## Ag2TeI6 (space group Fdd2)
r2SCAN results
average volume per atom: 39.8 A^3/atom

## Sc2CS (space group P63/mmc)
r2SCAN results
ρ_calc: 3.62 g/cm³
decomposition energy ΔEd (compound minus competing phases): 6 meV/atom
atomisation energy per atom: 6.20 eV atom⁻¹

## NaCuCr2Se4 (space group R3m)
r2SCAN+rVV10 results
remark: the magnetic order is undecided
net magnetization: 0.00 μB/atom

## La2Ru2Be3 (space group P-3m1)
r2SCAN+rVV10 results
ΔEf: 0.03 eV atom⁻¹

## Cs3Co2TaO8 (space group P-3m1)
r2SCAN+U results
average volume per atom: 17.8 A^3/atom

## Na2BaMg(PO4)2 (space group P-3)
the RPA on the volume (on PBEsol's orbitals) results
V_RPA: 12.13 A^3/atom
measured: volume 12.17 Å³/atom (diffraction)

## PbBiCu4FeS6 (space group Pmc21)
r2SCAN linear response, mean field results
mean-field Néel temperature T_N from linear-response theory: 699 K

## Cs2CoPdF6 (space group R-3m)
r2SCAN+U results
ΔEf: -2.38 eV atom⁻¹

## Rb2SiTe3 (space group C2/m)
r2SCAN results
net magnetization: 0.00 μB/atom

## CrI2 (space group R-3)
r2SCAN+rVV10 results
ΔEf: -0.53 eV atom⁻¹
measured: CrI2 (Cmcm): formation enthalpy -156.9 kJ/mol (298.15 K)

## Na2PtO2 (space group Immm)
r2SCAN results
average volume per atom: 13.5 A^3/atom
measured: volume 13.71 Å³/atom (diffraction)

## Tl2Cd3Se4 (space group P42/nnm)
HSE06 results
calculated band-gap energy: 1.91 eV